formula; symmetry; expt.; theory; remark; result
rock-salt PbSe; Fm-3m; shear modulus = 26.2 GPa (isotropic average of measured elastic constants), Young's modulus = 66.9 GPa (clausthalite), C11 = 124 GPa (cubic), C12 = 19 GPa (cubic), C44 = 15.91 GPa (298 K), Poisson's ratio = 0.291 (isotropic average of measured elastic constants); DFT-PBEsol; -; "isotropic shear modulus μ (Hill approximation) 29.03 GPa; isotropic Young's modulus in the Voigt–Reuss–Hill (VRH) scheme 73.19 GPa; elastic stiffness constant C11 127.8 GPa; elastic stiffness constant C12 12.56 GPa; elastic stiffness constant C44 17.64 GPa; ν_VRH 0.261"
ordered CdSe0.5Te0.375S0.125; R3m; -; PET-OMAD-S (machine-learned potential); -; "isotropic shear modulus μ (Hill approximation) 13.52 GPa; isotropic Young's modulus in the Voigt–Reuss–Hill (VRH) scheme 37.00 GPa; elastic stiffness constant C11 69.78 GPa; elastic stiffness constant C12 37.99 GPa; elastic stiffness constant C13 33.41 GPa; elastic stiffness constant C33 72.98 GPa"
Au3 Cu1 Sn4; C2/m; -; PET-OMAD-S (machine-learned potential); -; "isotropic shear modulus μ (Hill approximation) 25.24 GPa; isotropic Young's modulus in the Voigt–Reuss–Hill (VRH) scheme 68.90 GPa"
ordered La3In4I0.5Cl0.5; I4/m; -; MACE-MPA-0 (machine-learned potential); -; "isotropic shear modulus μ (Hill approximation) 28.60 GPa; isotropic Young's modulus in the Voigt–Reuss–Hill (VRH) scheme 72.55 GPa; highest phonon frequency at q = 0 for the cell used in the calculation 194.4 cm-1; La3In4Cl–La3In4I mixing energy (I4/mcm endmembers as reference) -4.077 meV per atom"
cubic perovskite SrHfO3; -; "SrHfO3 (Pnma): Young's modulus = 219.8 GPa (polycrystal); SrHfO3 (orthorhombic perovskite, Pnma): shear modulus = 87.9 GPa (ceramic, 298 K, 91% dense, ultrasonic pulse-echo)"; DFT-PBEsol; -; "isotropic shear modulus μ (Hill approximation) 104.8 GPa; isotropic Young's modulus in the Voigt–Reuss–Hill (VRH) scheme 262.2 GPa; elastic stiffness constant C11 375.5 GPa; elastic stiffness constant C12 76.18 GPa; elastic stiffness constant C44 82.23 GPa; ν_VRH 0.252"
TaNbN2; P-6m2; -; PET-OMat-S (machine-learned potential); -; "isotropic shear modulus μ (Hill approximation) 217.7 GPa; isotropic Young's modulus in the Voigt–Reuss–Hill (VRH) scheme 535.8 GPa; elastic stiffness constant C11 615.0 GPa; elastic stiffness constant C12 192.8 GPa; elastic stiffness constant C13 151.4 GPa; elastic stiffness constant C33 770.9 GPa"
ordered Sc0.5In0.5N; R-3m; -; PET-OMat-S (machine-learned potential); -; "isotropic shear modulus μ (Hill approximation) 94.38 GPa; isotropic Young's modulus in the Voigt–Reuss–Hill (VRH) scheme 240.3 GPa; elastic stiffness constant C11 342.0 GPa; elastic stiffness constant C12 107.1 GPa; elastic stiffness constant C13 92.45 GPa; elastic stiffness constant C33 320.2 GPa"
BaSrZrTiO6; Pmmm; -; SevenNet-0 (machine-learned potential); -; "isotropic shear modulus μ (Hill approximation) 84.65 GPa; isotropic Young's modulus in the Voigt–Reuss–Hill (VRH) scheme 216.0 GPa; highest phonon frequency at q = 0 for the cell used in the calculation 759.5 cm-1"
Ag12 Ga1 In2 Sn1; I4/mmm; -; MACE-MPA-0 (machine-learned potential); -; "isotropic shear modulus μ (Hill approximation) 17.01 GPa; isotropic Young's modulus in the Voigt–Reuss–Hill (VRH) scheme 47.13 GPa; highest phonon frequency at q = 0 for the cell used in the calculation 136.1 cm-1; Ag6InSn–Ag6InGa mixing energy (P4/mmm endmembers as reference) 2.446 meV per atom"
HfZrSiGeO8; I-4; -; MACE-MPA-0 (machine-learned potential); -; "isotropic shear modulus μ (Hill approximation) 90.70 GPa; isotropic Young's modulus in the Voigt–Reuss–Hill (VRH) scheme 238.8 GPa; elastic stiffness constant C11 389.3 GPa; elastic stiffness constant C12 165.6 GPa; elastic stiffness constant C13 142.2 GPa; elastic stiffness constant C33 298.1 GPa"
Al8P7Sb; Cm; -; SevenNet-0 (machine-learned potential); -; "isotropic shear modulus μ (Hill approximation) 32.69 GPa; isotropic Young's modulus in the Voigt–Reuss–Hill (VRH) scheme 86.56 GPa; highest phonon frequency at q = 0 for the cell used in the calculation 435.1 cm-1; ν_VRH 0.324; Vickers hardness (empirical model) 4.936 GPa; longitudinal sound velocity v_l (polycrystalline) 6.875 km s⁻¹"
zinc-blende Si0.5Ge0.5; -; -; GFN1-xTB (tight binding); -; "isotropic shear modulus μ (Hill approximation) 39.22 GPa; isotropic Young's modulus in the Voigt–Reuss–Hill (VRH) scheme 100.5 GPa; elastic stiffness constant C11 114.5 GPa; elastic stiffness constant C12 57.30 GPa; elastic stiffness constant C44 48.46 GPa"
Mo2 Nb1 W2; I4mm; -; PET-MAD-S 1.6 (machine-learned potential); -; "isotropic shear modulus μ (Hill approximation) 87.50 GPa; isotropic Young's modulus in the Voigt–Reuss–Hill (VRH) scheme 228.5 GPa; elastic stiffness constant C11 330.4 GPa; elastic stiffness constant C12 130.1 GPa; elastic stiffness constant C13 130.2 GPa; elastic stiffness constant C33 319.6 GPa"
Na3BSeS2; C2/c; -; PET-OMat-S (machine-learned potential); -; "isotropic shear modulus μ (Hill approximation) 10.70 GPa; isotropic Young's modulus in the Voigt–Reuss–Hill (VRH) scheme 26.19 GPa; highest phonon frequency at q = 0 for the cell used in the calculation 806.3 cm-1; Na3BS3–Na3BSe3 mixing energy (C2/c endmembers as reference) 0.856 meV per atom; ν_VRH 0.223; longitudinal sound velocity v_l (polycrystalline) 3.585 km s⁻¹"
ordered PbSi1.5Ge2.5; Imm2; -; PET-OMAD-S (machine-learned potential); -; "isotropic shear modulus μ (Hill approximation) 28.68 GPa; isotropic Young's modulus in the Voigt–Reuss–Hill (VRH) scheme 73.69 GPa; highest phonon frequency at q = 0 for the cell used in the calculation 374.8 cm-1; ν_VRH 0.285; longitudinal sound velocity v_l (polycrystalline) 4.062 km s⁻¹; speed of sound (shear waves, polycrystal) 2.228 km s⁻¹"
ordered In0.2Al0.3Ga0.5N; Pm; -; MACE-MPA-0+D3(BJ) (machine-learned potential); -; "isotropic shear modulus μ (Hill approximation) 123.0 GPa; isotropic Young's modulus in the Voigt–Reuss–Hill (VRH) scheme 311.8 GPa; highest phonon frequency at q = 0 for the cell used in the calculation 664.0 cm-1; InAl4N5–InGa4N5 mixing energy (R-3m endmembers as reference) 19.93 meV per atom; ν_VRH 0.268; longitudinal sound velocity v_l (polycrystalline) 7.544 km s⁻¹"
Ag1 Li1 Nb1 O6 Ta1; R3; -; DFT-PBEsol; -; "isotropic shear modulus μ (Hill approximation) 53.71 GPa; isotropic Young's modulus in the Voigt–Reuss–Hill (VRH) scheme 140.2 GPa; elastic stiffness constant C11 195.8 GPa; elastic stiffness constant C12 73.41 GPa; elastic stiffness constant C13 80.68 GPa; elastic stiffness constant C33 217.8 GPa"
Cd2HgSeTe2; P3m1; -; PET-OMat-S+D3(BJ) (machine-learned potential); -; "isotropic shear modulus μ (Hill approximation) 11.75 GPa; isotropic Young's modulus in the Voigt–Reuss–Hill (VRH) scheme 32.19 GPa; elastic stiffness constant C11 61.48 GPa; elastic stiffness constant C12 33.02 GPa; elastic stiffness constant C13 28.76 GPa; elastic stiffness constant C33 67.45 GPa"
Sc1 Te2 V1 Zr5; Amm2; -; PET-MAD-S 1.6 (machine-learned potential); -; "isotropic shear modulus μ (Hill approximation) 46.00 GPa; isotropic Young's modulus in the Voigt–Reuss–Hill (VRH) scheme 119.3 GPa; highest phonon frequency at q = 0 for the cell used in the calculation 260.4 cm-1; Zr6VTe2–Sc6VTe2 mixing energy (P-62m endmembers as reference) 25.73 meV per atom; ν_VRH 0.297; longitudinal sound velocity v_l (polycrystalline) 4.813 km s⁻¹"
Ga1 In2 Se3; Cm; -; PET-OMat-S+D3(BJ) (machine-learned potential); -; "isotropic shear modulus μ (Hill approximation) 14.46 GPa; isotropic Young's modulus in the Voigt–Reuss–Hill (VRH) scheme 36.99 GPa; ν_VRH 0.279"
ordered BiSbS1.5Te0.25Se1.25; Pm; -; MACE-MPA-0+D3(BJ) (machine-learned potential); -; "isotropic shear modulus μ (Hill approximation) 15.70 GPa; isotropic Young's modulus in the Voigt–Reuss–Hill (VRH) scheme 40.77 GPa; highest phonon frequency at q = 0 for the cell used in the calculation 276.5 cm-1; Bi2Sb2S3Te3–Bi2Sb2S3Se3 mixing energy (R3m endmembers as reference) 5.750 meV per atom; ν_VRH 0.298"
K1 Na1 Se1; F-43m; -; DFT (LDA); -; "isotropic shear modulus μ (Hill approximation) 8.42 GPa; isotropic Young's modulus in the Voigt–Reuss–Hill (VRH) scheme 22.60 GPa; K2Se–Na2Se mixing energy (Fm-3m endmembers as reference) 46.07 meV per atom"
ordered Na0.5Li0.5MnS2; Pmm2; -; SevenNet-l3i5 (machine-learned potential); not the ground state; "isotropic shear modulus μ (Hill approximation) 19.00 GPa; isotropic Young's modulus in the Voigt–Reuss–Hill (VRH) scheme 49.68 GPa"
CdZn3O4; Cm; -; DFT-PBEsol; -; "isotropic shear modulus μ (Hill approximation) 30.06 GPa; isotropic Young's modulus in the Voigt–Reuss–Hill (VRH) scheme 83.71 GPa; ν_VRH 0.392; longitudinal sound velocity v_l (polycrystalline) 5.314 km s⁻¹; speed of sound (shear waves, polycrystal) 2.237 km s⁻¹"